Ga2Al2HgSb4Te [Pm] by PBEsol (remark: doubtful: the gap is so narrow that the bands may be inverted) -> hole mass (harmonic mean over directions) 0.075 m_e
Ba2TiNbO6 [P4/mmm], neutral Nb interstitial, 30-atom cell by PBEsol -> density of states within about 0.4 eV of the Fermi level 0.304 states/eV per atom
PdIr2Y4(10-11) surface [R-3m], 8.2 Å thick film by rMS-RPBEl -> theoretical band gap 0.00 eV
Ge2As2Te5 [P-3m1], Ir substituting for Ge, 1 in 8 by mTASK (remark: doubtful: the moment doesn't fit the electron count, so bands are partly filled on this k-mesh) -> net spin moment of the cell 0.555 μB, largest spin moment on one atom 0.074 μB
yttrium orthoniobate (YNbO4) [P2/c] by HSEsol -> theoretical smallest direct gap 5.375 eV [measured: YNbO4 (monoclinic fergusonite, C2/c): band gap = 4.55 eV (powder, UV-vis diffuse reflectance)]
ScSb3Se4Te2 [Pm] by GLLB-SC -> hole mass (harmonic mean over directions) 0.252 m_e
Cs2MoOCl5 [I4mm] by PBEsol -> theoretical gap between filled and empty levels 0.577 eV
Sn3Ge4S3Se4 [Cm], substitutional aluminum on the germanium site (site 2 of 4), site fraction 1/12 by PBEsol -> lattice constant a 6.945 Å, lattice constant b 3.957 Å, lattice constant c 23.05 Å, mean distance from the doped site to its 6 nearest neighbours 2.653 Å, change in volume per atom -0.865 %